DFT results

Formula, Space group, System, Theory, Remark, Calculated band gap [eV], lab value
ordered WSe0.5Te1.5, "P3m1, No. 156", +1.2% isotropic strain within the (0001) plane, GW (G0W0@PBEsol), -, 0.84, -
Ba1 Bi1 Na1, "P-62m, No. 189", -, HSE06@PBE, -, 0.97, -
PbZrO3, I4/m, -, PBEsol, -, 2.25, -
2H-silicon carbide, "P63mc, No. 186", +1.6% isotropic strain within the (10-10) plane, HSE06, -, 3.07, unstrained SiC (P63mc): band gap = 3.33 eV (optical)
ordered Ba0.5Sr0.5HfO3, "P4/mmm, No. 123", -, rev-vdW-DF2, -, 3.77, -
magnesium hafnate, "I4/mcm, No. 140", -, PBE, -, 2.08, -
Ag3 Ni3 Sn2, "Pmm2, No. 25", "ε_[001] = +0.8%, uniaxial", LDA, -, 0.00, -
As1 Cd2 Cl1, "R3m, No. 160", +2.4% isotropic strain within the (0001) plane, PBE, -, 0.00, -
Ni1 O6 Sr2 Te1, "I4/m, No. 87", -, PBEsol, not the ground state, 0.19, "Ni1 O6 Sr2 Te1 (C2/m): band gap = 3.71 eV (powder, 298 K, diffuse reflectance)"
Ag1 La1 O6 Ti2, "P4/mmm, No. 123", +1.2% isotropic strain within the (001) plane, PBEsol+U, -, 2.16, -
sodium oxide, "Pn-3m, No. 224", -, LDA, -, 0.65, -
WMoSTe3, P3m1, "+2% uniaxial strain along [11-20], other dimensions held", mBJ, -, 0.46, -
Ba3 O9 Ti2 Zr1, "Pmm2, No. 25", "ε_[010] = -2.4%, uniaxial", B3LYP, -, 4.03, -
SnBi2S2Te2, I-4m2, -, PBEsol, -, 0.00, -
calcite-type indium borate, "R-3c, No. 167", -1% isotropic strain within the (0001) plane, r²SCAN+rVV10, -, 3.64, "unstrained InBO3 (calcite type, R-3c): band gap = 5.3 eV (powder)"
sillimanite (Al2SiO5), -, -0.8% isotropic strain within the (100) plane, HSE06@PBE, -, 7.17, "unstrained Al2SiO5 (Pnma): band gap = 9.1 eV (single crystal, XPS valence edge plus core-level electron energy loss onset)"